DFT results

Calculations on Zn3NF3 (space group Pm-3m, no. 221) with r2SCAN+D3(BJ) yield a calculated direct band gap of 3.558 eV.
With PBE0, we obtain for ordered Mg0.25Cd0.5Zn0.25Te (space group R3m, no. 160) a calculated direct band gap of 2.482 eV.
Calculations on Zr3S3Se2Te (space group Cm, no. 8) (+1.5% biaxial strain in the (001) plane, other dimensions held) with vdW-DF-cx yield a calculated direct band gap of 0.365 eV.
Calculations on Cs2Sr2PBi (space group P4mm, no. 99) (-1.5% biaxial strain in the (100) plane) with mBJ yield a calculated direct band gap of 1.962 eV.
With GW (G0W0 from HSE06), we obtain for ZnGa2HfN4 (space group I-42m, no. 121) a calculated direct band gap of 4.156 eV.
With HISS+SOC, we obtain for ordered In0.5Al0.5P0.125As0.875 (space group R3m, no. 160) a calculated direct band gap of 1.667 eV and a m_h* (harmonic average over directions) of 0.247 m_e.
With HSE06, we obtain for Pb5Ge2S5Se2 (space group R3m, no. 160) (on the lattice of Pb5Sn2S5Se2) a calculated direct band gap of 1.028 eV.
With evGW0@PBEsol, we obtain for YSc3In2N6 (space group P3m1, no. 156) a calculated direct band gap of 2.082 eV.
Calculations on Mn2SnS4 (space group Cmmm, no. 65) (+1.5% shear strain between [010] and [100]) with HSE06 yield a calculated direct band gap of 2.092 eV, a maximum local spin moment of 4.548 μB, an E(ε) − E(0) of 0.529 meV atom⁻¹ and a σ_shear of 0.552 GPa.
With r2SCAN, we obtain for Pb3ZnSTe2Se (space group Pm, no. 6) a calculated direct band gap of 1.050 eV.
Measurements on CdTe (zinc blende, F-43m) find a band gap of 1.5 eV. Calculations on cinnabar-type CdTe with HISS yield a calculated direct band gap of 1.368 eV.
With HSE06, we obtain for ordered AlAs0.8Sb0.2 (space group Imm2, no. 44) a calculated direct band gap of 1.580 eV.
With B3LYP, we obtain for CsRbHgTe (space group F-43m) a calculated direct band gap of 2.996 eV and a 50th-percentile optical transition energy of 4.112 eV.
Experiment gives unstrained Al4SiC4 (hexagonal wurtzite-type Al4SiC4, P63mc) a smallest direct gap of 3.2 eV (phase modulated spectroscopic ellipsometry). With TASK, we obtain for α-Al4SiC4 (-0.75% biaxial strain in the (0001) plane) a calculated direct band gap of 2.491 eV.
Calculations on Cs2MgCl4 (space group I4/mmm) with PBEsol yield a calculated direct band gap of 5.060 eV.
In the lab, Cd0.75Hg0.25Te (alloy, F-43m) shows an optical gap of 1.15 eV (film, electrodeposited as x = 0.72, annealed at 300 C with Hg loss, optical absorption). Calculations on Cd3HgTe4 (space group Pmm2) with DD-RSH-CAM yield a calculated direct band gap of 1.213 eV.
With DD-r2SCANH, we obtain for MgCrO4 (space group Cmcm, no. 63) (on the lattice of MgMoO4) a calculated direct band gap of 4.750 eV.
With r2SCAN, we obtain for Sr3La2O6 (space group I4/mmm, no. 139) a calculated direct band gap of 2.371 eV.
With SG4, we obtain for BeZn3S2Se2 (space group R3m, no. 160) a calculated direct band gap of 1.728 eV.
Calculations on InOF (space group P21/c, no. 14) with r2SCAN+SOC yield a calculated direct band gap of 1.693 eV.
Calculations on TaPtTl (space group F-43m, no. 216) with HSE06 yield a calculated direct band gap of 1.428 eV.
With r2SCAN, we obtain for InBPSb (space group R3m) (-1% uniaxial strain along [0001]) a calculated direct band gap of 0.774 eV.
With GW (G0W0 from HSE06), we obtain for KInTe2 (space group I-4m2, no. 119) a calculated direct band gap of 2.102 eV.
Calculations on CdAlSbSe (space group R3m, no. 160) (-3% biaxial strain in the (0001) plane) with evGW0@r2SCAN yield a calculated direct band gap of 1.432 eV.